With GGA-PBEsol, we obtain for a neutral Mg vacancy (next to 5 Au and 8 Mg) in Mg3ZrAu2 in Pmc21 (24-atom cell) a mean outward shift of the defect site's first shell of neighbours of -0.064 Å and a largest shift of a host atom of 0.554 Å. Calculations on O-site H (6-fold site) in orthorhombic perovskite KNbO3 (substitution level 1/18) with HSE06 yield a calculated widest gap near the Fermi level of 2.868 eV and a calculated gap between filled and empty levels of 0.000 eV. Calculations on the (110) surface of LiNbIrAl in F-43m (4.3 Å film) with r²SCAN+SOC yield a work function of 3.8 eV. Calculations on a neutral As monovacancy in Ba2MnZn2As2O2 in I4/mmm (36 atoms per supercell) with r²SCAN yield a density of states within about 0.4 eV of the Fermi level of 0.115 states/eV per atom, a net spin moment of the cell of 18.02 μB and a largest spin moment on one atom of 4.290 μB. Calculations on Heusler HfCo2Al with PBEsol+DMFT yield a largest lasting moment of a d shell in the paramagnet of 0.380 μB and a largest instantaneous moment of a d shell of 1.424 μB. Calculations on W-site Zr (site 5 of 6) in Ta3W12Mo in C2/m (substitution level 1/36) with GGA-PBEsol (remark: doubtful) yield a substitution energy of 0.7 eV. Calculations on PdNi2Ge2Si in P4mm with OFR2 yield a volume of 14 Å³/atom. Calculations on a (100) slab of CaNi3Sb2 in C2/m (7.1 Å thin film) with PET-OMat-S (machine-learned potential) yield a surface energy of 1.0 J/m2. Calculations on a neutral Se monovacancy in Pd2SeS3 in Pc (24 atoms per supercell) with r²SCAN+rVV10 yield a mean outward shift of the defect site's first shell of neighbours of -0.161 Å and a largest shift of a host atom of 0.471 Å. With GGA-PBEsol, we obtain for the (010) surface of TiTaO4 in P21/c (9.4 Å film) (remark: doubtful) an ionization potential of 4.4 eV. With GGA-PBEsol, we obtain for BaSr3SnS5 in Cm (remark: doubtful) an electron effective mass of 0.44 m_e. With PET-OMat-S (machine-learned potential), we obtain for Mo10B5C in P2 (near pair) (remark: doubtful: the cell, or its vacuum, may be too small for this result) an interaction energy of the pair (negative for attraction) of -0.240 eV. With SCAN, we obtain for a (100) slab of Li2ZrO3 in Cmmm (10.5 Å thin film) an ionization potential of 5.2 eV. With r²SCAN, we obtain for neutral interstitial Ir in Sc6IrO12 in R-3 (38 atoms per supercell) a net spin moment of the cell of 1 μB and a largest spin moment on one atom of 0.566 μB. Calculations on neutral Zr on the Li site (site 1 of 2) in Li2MnZrSe4 in P2/m (32 atoms per supercell) with PBEsol+DMFT (remark: not the ground state) yield a largest lasting moment of a d shell in the paramagnet of 4.453 μB and a largest instantaneous moment of a d shell of 4.498 μB. Calculations on a 2D sheet of Mo2S2SeTe in C2/m (2 monolayers) with r²SCAN+D3(BJ) yield an ionization potential of 5.7 eV. Calculations on Li2HfZr3N6 in Cm with GGA-PBEsol (remark: doubtful: it relaxed to a cell whose proportions differ from the given one's by over 8%) yield a calculated band gap of 1.7 eV. With LDA, we obtain for O-site S (4-fold site) in PbO2 in Pnma (doped with 6.25% sulfur) (remark: doubtful: the average over energy may be far from the value at the Fermi level itself, and can even change the other way) a density of states within about 0.4 eV of the Fermi level of 0.289 states/eV per atom. With optB86b-vdW, we obtain for a (100) slab of GeO2 in Pnma (9.7 Å thin film) (remark: doubtful: it includes the strain energy of another functional's geometry) a surface energy of 1.4 J/m2. Calculations on a (110) slab of V2CrCo in P4/mmm (8.1 Å thin film) with GGA-PBEsol yield a work function of 4.8 eV. Calculations on C-site Se (next to 3 Hf and 3 W) in Hf2WTiC4 in R3m (substitution level 1/16) with HISS yield a density of states within about 0.4 eV of the Fermi level of 0.164 states/eV per atom. Calculations on Pb-site In in PbS2 in Pa-3 (substitution level 1/16) with PET-OMAD-S (machine-learned potential) yield a substitution energy of -0.2 eV. In the lab, bulk KTaO3 (Pm-3m) shows a smallest direct gap of 4.35 eV (single crystal, spectroscopic ellipsometry). With HSE06, we obtain for a (10-11) slab of KTaO3 in R-3 (13.6 Å thin film) a calculated smallest direct gap of 5.805 eV. With r²SCAN+rVV10+SOC, we obtain for a neutral Zn monovacancy in La2Ni2Zn in Immm (relative to the pure elements, supercell of 30 atoms) (remark: doubtful: it includes the strain energy of another functional's geometry) a formation energy of 1.7 eV.